[DFT (PBEsol)] TiVCN [P3m1]: ρ = 5.724 g/cm3, average nearest-neighbour interatomic distance = 2.064 Å, a-axis length = 2.890 Å, lattice parameter c = 5.008 Å, average of the 6 shortest interatomic distances from the V site = 2.057 Å
[DFT (r2SCAN)] WSiC2 [P-4m2, tetragonal]: ρ = 8.395 g/cm3, average nearest-neighbour interatomic distance = 1.933 Å, a-axis length = 3.156 Å, lattice parameter c = 9.374 Å, average of the 4 shortest interatomic distances from the W site = 2.030 Å
[DFT (r2SCAN)] ordered Ba0.875Sr0.125 [Fm-3m, cubic]: ρ = 3.322 g/cm3, average nearest-neighbour interatomic distance = 4.525 Å, a-axis length = 12.80 Å, average distance d_avg from Sr to the 12 nearest atoms = 4.525 Å, average distance d_avg from Ba to the 12 nearest atoms = 4.525 Å
[DFT (PBEsol)] zinc-blende CdTe [F-43m, cubic]: ρ = 5.822 g/cm3, average nearest-neighbour interatomic distance = 2.812 Å, a-axis length = 6.494 Å, average of the 4 shortest interatomic distances from the Cd site = 2.812 Å [experiment: density 5867 kg/m³ (sphalerite), a = 6.48 Å (β, cubic)]
[DFT (PBEsol)] ordered Cd0.5Hg0.5S [Cm, monoclinic]: ρ = 6.221 g/cm3, average nearest-neighbour interatomic distance = 2.532 Å, a-axis length = 15.29 Å, cell parameter along the b axis = 4.151 Å, lattice parameter c = 7.170 Å, angle between the a and c axes of the conventional cell = 117.8 degrees
[DFT (PBEsol)] Lu [P63/mmc, hexagonal]: ρ = 10.56 g/cm3, average nearest-neighbour interatomic distance = 3.332 Å, a-axis length = 3.447 Å, lattice parameter c = 5.345 Å, average of the 12 shortest interatomic distances from the Lu site = 3.390 Å [experiment: density 9.841 g/cm³ (298 K), a = 3.5, c = 5.56 Å (hcp, 298 K)]
[DFT (PBEsol)] Sn3PbTe4 [Pm-3m, cubic]: ρ = 7.085 g/cm3, average nearest-neighbour interatomic distance = 3.157 Å, a-axis length = 6.313 Å, average distance d_avg from Pb to the 6 nearest atoms = 3.157 Å, average distance d_avg from Sn to the 6 nearest atoms = 3.157 Å
[DFT (PBEsol)] HfTi2N3 [P-3m1, trigonal]: ρ = 8.724 g/cm3, average nearest-neighbour interatomic distance = 2.143 Å, a-axis length = 3.059 Å, lattice parameter c = 7.429 Å, average of the 6 shortest interatomic distances from the Ti site = 2.133 Å
[DFT (PBEsol)] Nb [Im-3m]: ρ = 8.842 g/cm3, average nearest-neighbour interatomic distance = 2.830 Å, a-axis length = 3.268 Å, average of the 8 shortest interatomic distances from the Nb site = 2.830 Å [experiment: density 8.55 g/cm³ (cubic), a = 3.3 Å (293 K, X-ray diffraction)]
[DFT (PBEsol)] KLiS [P4/nmm, tetragonal]: ρ = 2.057 g/cm3, average nearest-neighbour interatomic distance = 2.727 Å, a-axis length = 4.272 Å, lattice parameter c = 6.911 Å, average of the 4 shortest interatomic distances from the S site = 2.502 Å [experiment: a = 4.318, c = 6.962 Å (X-ray diffraction)]
[DFT (PBEsol)] Ta2VN3 [P-6m2, hexagonal]: ρ = 12.63 g/cm3, average nearest-neighbour interatomic distance = 2.151 Å, a-axis length = 2.873 Å, lattice parameter c = 8.368 Å, average of the 6 shortest interatomic distances from the V site = 2.105 Å
[DFT (PBEsol)] RuNiAl2 [P4/mmm, tetragonal]: ρ = 7.080 g/cm3, average nearest-neighbour interatomic distance = 2.534 Å, a-axis length = 2.973 Å, lattice parameter c = 5.670 Å, average of the 14 shortest interatomic distances from the Al site = 2.704 Å
[DFT (PBEsol)] CaGe [Cmcm, orthorhombic]: ρ = 3.897 g/cm3, average nearest-neighbour interatomic distance = 2.823 Å, a-axis length = 4.492 Å, cell parameter along the b axis = 10.75 Å, lattice parameter c = 3.980 Å, average of the 15 shortest interatomic distances from the Ca site = 3.486 Å [experiment: a = 4.57, b = 10.832, c = 3.998 Å (single crystal, 200 K, single-crystal X-ray diffraction, on the paper's own axes)]
[DFT (PBEsol)] hcp Hf [P63/mmc, hexagonal]: ρ = 13.77 g/cm3, average nearest-neighbour interatomic distance = 3.092 Å, a-axis length = 3.154 Å, lattice parameter c = 4.998 Å, average of the 12 shortest interatomic distances from the Hf site = 3.123 Å [experiment: density 13.3 g/cm³ (hcp (A3 type), 293 K, X-ray density), a = 3.198, c = 5.061 Å (α, A3)]
[DFT (PBEsol)] WHfC2 [P-6m2]: ρ = 14.12 g/cm3, average nearest-neighbour interatomic distance = 2.227 Å, a-axis length = 3.022 Å, lattice parameter c = 5.743 Å, average of the 6 shortest interatomic distances from the Hf site = 2.330 Å
[DFT (PBEsol)] beta-SrBr2: ρ = 4.205 g/cm3, average nearest-neighbour interatomic distance = 3.166 Å, a-axis length = 7.312 Å, average of the 4 shortest interatomic distances from the Br site = 3.166 Å [experiment: SrBr2 (tetragonal, P4/n): density 4.216 g/cm³ (298 K)]
[DFT (PBEsol)] Al2S3 [R-3c, rhombohedral]: ρ = 2.921 g/cm3, average nearest-neighbour interatomic distance = 2.371 Å, a-axis length = 6.023 Å, lattice parameter c = 16.30 Å, average of the 6 shortest interatomic distances from the Al site = 2.408 Å [experiment: density 2.36 g/cm³ (γ)]
[DFT (PBEsol)] Sc2SN [P4/mmm, tetragonal]: ρ = 3.975 g/cm3, average nearest-neighbour interatomic distance = 2.420 Å, average distance d_avg from S to the 6 nearest atoms = 2.422 Å, average distance d_avg from N to the 6 nearest atoms = 2.422 Å
[DFT (r2SCAN)] AgAl3 [P63/mmc, hexagonal]: ρ = 4.368 g/cm3, average nearest-neighbour interatomic distance = 2.641 Å, a-axis length = 4.504 Å, lattice parameter c = 8.171 Å, average of the 11 shortest interatomic distances from the Ag site = 2.809 Å
[DFT (PBEsol)] fcc Ag, -1.5% biaxial strain in the (001) plane: ρ = 10.85 g/cm3, average nearest-neighbour interatomic distance = 2.824 Å, shortest bond length from Ag to its first coordination sphere = 2.824 Å, maximum distance from Ag to its first-shell neighbors = 2.877 Å, strain perpendicular to the (001) plane = 2.175 % [experiment: unstrained Ag (cubic, Fm-3m): density 10.49 g/cm³]
[DFT (PBEsol)] NbZr3N4 [P-6m2, hexagonal]: ρ = 7.687 g/cm3, average nearest-neighbour interatomic distance = 2.236 Å, a-axis length = 3.106 Å, lattice parameter c = 10.93 Å, average of the 6 shortest interatomic distances from the Nb site = 2.214 Å
[DFT (PBEsol)] LaNi2P2 [I4/mmm]: ρ = 7.087 g/cm3, average nearest-neighbour interatomic distance = 2.438 Å, a-axis length = 3.959 Å, lattice parameter c = 9.514 Å, average of the 16 shortest interatomic distances from the La site = 3.079 Å [experiment: a = 4.014, c = 9.647 Å (room-temperature powder XRD)]
[DFT (PBEsol)] LiGaAs [P63/mmc, hexagonal]: ρ = 4.979 g/cm3, average nearest-neighbour interatomic distance = 2.690 Å, a-axis length = 4.581 Å, lattice parameter c = 5.564 Å, average of the 7 shortest interatomic distances from the As site = 2.782 Å
[DFT (PBEsol)] InBPSb [P3m1, trigonal]: ρ = 5.383 g/cm3, average nearest-neighbour interatomic distance = 2.198 Å, a-axis length = 3.877 Å, lattice parameter c = 6.598 Å, average of the 3 shortest interatomic distances from the In site = 2.484 Å
[DFT (PBEsol)] Zn4TeO3 [P-43m]: ρ = 6.036 g/cm3, average nearest-neighbour interatomic distance = 2.103 Å, a-axis length = 4.936 Å, average distance d_avg from Te to the 4 nearest atoms = 2.460 Å, average distance d_avg from O to the 4 nearest atoms = 2.052 Å
[DFT (PBEsol)] MgCNi3 [Pm-3m, cubic], -2% biaxial strain in the (001) plane: ρ = 6.751 g/cm3, average nearest-neighbour interatomic distance = 2.014 Å, shortest bond length from C to its first coordination sphere = 1.848 Å, maximum distance from C to its first-shell neighbors = 1.912 Å, strain perpendicular to the (001) plane = 1.359 %
[DFT (PBEsol)] CuAl [P4/mmm, tetragonal]: ρ = 5.799 g/cm3, average nearest-neighbour interatomic distance = 2.571 Å, a-axis length = 2.848 Å, lattice parameter c = 3.195 Å, average of the 12 shortest interatomic distances from the Cu site = 2.663 Å [experiment: CuAl (body-centered orthorhombic): density 5.13 g/cm³]
[DFT (r2SCAN)] BaAu2S2 [I4/mmm, tetragonal]: ρ = 8.806 g/cm3, average nearest-neighbour interatomic distance = 2.833 Å, a-axis length = 4.062 Å, lattice parameter c = 13.61 Å, average of the 4 shortest interatomic distances from the Au site = 2.721 Å
[DFT (PBEsol)] B2 YAu [Pm-3m]: ρ = 10.59 g/cm3, average nearest-neighbour interatomic distance = 3.076 Å, a-axis length = 3.552 Å, average of the 8 shortest interatomic distances from the Y site = 3.076 Å [experiment: a = 3.559 Å (CsCl type, 298 K)]
[DFT (PBEsol)] ScAuO2 [P63/mmc]: ρ = 8.364 g/cm3, a-axis length = 3.221 Å
[DFT (PBEsol)] Mo2SiP [P-6m2, hexagonal]: ρ = 7.271 g/cm3, average nearest-neighbour interatomic distance = 2.445 Å, a-axis length = 3.160 Å, lattice parameter c = 6.626 Å, average of the 6 shortest interatomic distances from the Si site = 2.503 Å
[DFT (PBEsol)] half-Heusler HfNiSn [F-43m], +2.4% biaxial strain in the (001) plane: ρ = 10.40 g/cm3, average nearest-neighbour interatomic distance = 2.644 Å, shortest bond length from Ni to its first coordination sphere = 2.644 Å, maximum distance from Ni to its first-shell neighbors = 2.644 Å, strain perpendicular to the (001) plane = -1.317 % [experiment: unstrained HfNiSn (AgAsMg type, F-43m): density 10.5 g/cm³ (powder, X-ray density)]